Calculated properties

BaY2O4 in Pnma
functional: r2SCAN+rVV10
bulk modulus B_0: 128 GPa

Cd3O2(SO4) in P-1
functional: DFT-r2SCAN
bulk modulus B_0: 88 GPa

CaAg6Si2 in P4/mmm
functional: DFT-PBEsol
bulk modulus B_0: 99 GPa

Ba3YCr4(PO4)8 in C2
functional: r2SCAN+U
bulk modulus B_0: 72 GPa

Ag2ZrTe3 in C2/m
functional: DFT-r2SCAN
bulk modulus B_0: 36 GPa

BaZnGeS4 in I222
functional: DFT-r2SCAN
bulk modulus B_0: 34 GPa

Ti2SnO6 in P-31m
functional: r2SCAN+U+rVV10
bulk modulus B_0: 226 GPa

Cu2ZnSiTeSe3 in P1
functional: DFT-r2SCAN
bulk modulus B_0: 66 GPa

ScPtAl2 in Cmcm
functional: DFT-r2SCAN
bulk modulus B_0: 124 GPa

trirutile NiTa2O6
functional: r2SCAN+U
bulk modulus B_0: 210 GPa

W3Mo4 in I4/mmm
functional: DFT-r2SCAN
bulk modulus B_0: 293 GPa

SrAlSiN3 in P21
functional: r2SCAN+rVV10
bulk modulus B_0: 174 GPa

ScMo2O6 in P21/c
functional: r2SCAN+rVV10
bulk modulus B_0: 229 GPa

BaGeTeO6 in P312
functional: DFT-r2SCAN
bulk modulus B_0: 106 GPa

PtAl16Ti7O40 in Fmm2
functional: DFT-r2SCAN
bulk modulus B_0: 202 GPa

ScTi2N3 in Immm
functional: DFT-r2SCAN
bulk modulus B_0: 266 GPa

K3Zn2HF6 in I4/mmm
functional: DFT-r2SCAN
bulk modulus B_0: 58 GPa

SrSc4Pd5 in P4/mmm
functional: DFT-r2SCAN
bulk modulus B_0: 96 GPa

Pb4SnTeS4 in R3m
functional: r2SCAN+rVV10
bulk modulus B_0: 55 GPa

ScAlN2 in Pmc21
functional: r2SCAN+rVV10
bulk modulus B_0: 153 GPa

Be31CoO32 in Fmm2
functional: DFT-r2SCAN
bulk modulus B_0: 209 GPa

Mg3Pd3Au2 in Pbam
functional: DFT-r2SCAN
bulk modulus B_0: 120 GPa

Na5Hg2 in Ibam
functional: DFT-r2SCAN
bulk modulus B_0: 15 GPa

Zr9Mo4B in P63/mmc
functional: DFT-r2SCAN
bulk modulus B_0: 136 GPa

bismoclite (BiOCl)
functional: r2SCAN+rVV10
bulk modulus B_0: 61 GPa
observed: BiOCl (P4/nmm): bulk modulus = 54 GPa (nanostructure, high-pressure X-ray diffraction)

ScSbS3 in Pnma
functional: DFT-r2SCAN
bulk modulus B_0: 30 GPa

LiRh2Sb in Fm-3m
functional: r2SCAN+rVV10
bulk modulus B_0: 172 GPa

Tl2ZrTe3 in C2/m
functional: r2SCAN+rVV10
bulk modulus B_0: 34 GPa

Hf6PtSn2 in P-62m
functional: DFT-r2SCAN
bulk modulus B_0: 133 GPa

Mg3Ag2 in I4/mmm
functional: DFT-r2SCAN
bulk modulus B_0: 61 GPa

TiVCu in P4/nmm
functional: DFT-r2SCAN
bulk modulus B_0: 127 GPa

Zr5Sn3C in P63/mcm
functional: DFT-r2SCAN
bulk modulus B_0: 120 GPa